Y6Si3Te2S (C2/m)
functional: r2SCAN meta-GGA
average distance from Te to its 6 nearest neighbors: 3.008 Å
average distance from S to its 6 nearest neighbors: 2.860 Å

K5AgO2Po (P4/mmm)
functional: DFT-LDA
hole conductivity effective mass (directional harmonic mean): 1.093 m_e
VRH shear modulus G: 12.32 GPa
Hill Young's modulus E_H: 32.11 GPa
elastic stiffness constant C11: 49.30 GPa
elastic stiffness constant C12: 10.60 GPa

Y₂ScGaN (P4/mmm, #123)
functional: r²SCAN+SOC
ΔE_f: -1.18 eV/atom

SrCaO₄ (C2, #5), +3% equibiaxial strain in (001)
functional: HSE06 hybrid DFT
theoretical direct gap E_g,dir: 5.554 eV
strain energy: 10.36 meV per atom
average in-plane stress (tensile positive): 3.990 GPa

orthorhombic CuTe, +1.5% equibiaxial strain in (001)
functional: r²SCAN+D3(BJ)
remark: doubtful
electronic DOS in a window of about ±0.2 eV centered on the Fermi energy: 0.360 states/eV per atom
mean magnitude of the group velocity on the Fermi surface: 7.069 10⁵ m/s

YGaN₂ (P3m1, #156), with the lattice vectors of YAlN₂
functional: AM05
theoretical band gap E_g: 1.05 eV

chalcopyrite CdGeP2 (I-42d)
functional: r2SCAN meta-GGA
elastic stiffness constant C44: 52.93 GPa
Poisson's ratio ν_H in the Hill approximation: 0.276
longitudinal wave velocity of the polycrystalline aggregate: 5.268 km/s
speed of sound (shear waves, polycrystal): 2.932 km/s
Debye temperature Θ_D from the average sound velocity: 344.4 K
experiment: Debye temperature = 340 K

AgPO₃ (C2/m, #12)
functional: r2SCAN meta-GGA
volumetric mass density: 5.673 g/cm^3
mean NN distance: 1.822 Å
unit-cell parameter a: 4.651 Å
lattice parameter b: 7.881 Å
c: 6.405 Å
cell angle beta (conventional cell): 111.3 deg

CaCN₂ (R-3m, #166)
functional: r2SCAN meta-GGA
maximum phonon frequency at Γ (simulation cell): 2102 cm⁻¹

WCu₅ (R32, #155)
functional: GGA-PBEsol
lowest optical-branch frequency at the BZ center (negative for an imaginary mode): 84.20 cm⁻¹

ZrGeSb (P4/nmm), -1% uniaxial strain along [001]
functional: r2SCAN meta-GGA
electronic DOS in a window of about ±0.2 eV centered on the Fermi energy: 0.321 states/eV per atom
strain energy: 1.261 meV per atom
σ_uniaxial (tensile > 0): -1.948 GPa

Mn3GaN (P4/mmm)
functional: MACE-MPA-0 (machine-learned potential)
remark: not the ground state
maximum phonon frequency at Γ (simulation cell): 574.3 cm⁻¹